Calculated properties

compound	space group	functional	mean atomic volume [Å^3/atom]	measured
Bi₃InLaMg	P2₁/m, #11	r2SCAN+rVV10	31.0	-
Ni₄Sc₂Si₄Zr	Immm, #71	r2SCAN meta-GGA	14.0	-
MoS₇SeTa₃	R3m, #160	r2SCAN+rVV10	19.5	-
La₂Pd₅Pt₅	Pmmm, #47	r2SCAN meta-GGA	18.5	-
Rb2PbSbH	P21/m	r2SCAN+rVV10	38.7	-
Cl₆FeInRb	C2, #5	r2SCAN+U+rVV10	29.2	-
ordered YIn₁.₅Ga₁.₅	Pmmm, #47	r2SCAN meta-GGA	21.9	-
CoRhIr	Imm2	r2SCAN meta-GGA	13.1	-
K₃NpPb₂Te₆	C2/m, #12	r2SCAN+rVV10	36.6	-
CaCuAgSi2	I-4m2	r2SCAN meta-GGA	17.6	-
Fe₆GaMn	P6̄m2, #187	r2SCAN meta-GGA	12.1	-
Pd₅Te	C2/m, #12	r2SCAN meta-GGA	16.1	-
Pt₉Ti₂V	P4/mmm, #123	r2SCAN meta-GGA	15.0	-
Sc2V2C3	C2/m	r2SCAN meta-GGA	12.3	-
La₃RuSn	P1̄, #2	r2SCAN meta-GGA	29.6	-
AlB₁₂C₂	Cm, #8	r2SCAN meta-GGA	7.7	-
Ba₂PdSr₈	P1̄, #2	r2SCAN meta-GGA	54.2	-
Ba2GaNbO6	R-3m	r2SCAN meta-GGA	13.8	-
BaCoFeP₂	I4̄m2, #119	r2SCAN meta-GGA	18.4	-
BiSi₂Sr₅	I4/mcm, #140	r2SCAN meta-GGA	34.0	-
La7Ir2Te2	Imm2	r2SCAN meta-GGA	31.6	-
Ir₆ScY₅	Cmmm, #65	r2SCAN meta-GGA	19.4	-
FO₄RbS	P1̄, #2	r2SCAN meta-GGA	15.4	-
FeHP2O7	P21/c	r2SCAN+U	11.3	-
Ag₂Br₃Cs	Cmcm, #63	r2SCAN+rVV10	32.7	-
CdLi₂Se₄Zr	P2/m, #10	r2SCAN meta-GGA	21.5	-
Cl₆ErMgNa	P3̄1c, #163	r2SCAN+rVV10	24.7	-
ZrNbO4	P21/c	r2SCAN meta-GGA	12.4	-
Al₂Mg₆Zn	P6̄2m, #189	r2SCAN meta-GGA	19.9	-
CsNpO₆Os	Imma, #74	r2SCAN meta-GGA	16.6	-
body-centered cubic Zr	-	r2SCAN meta-GGA	22.9	volume 23.72 Å³/atom (diffraction)
CaCo₃Si₂	P6/mmm, #191	r2SCAN meta-GGA	13.6	-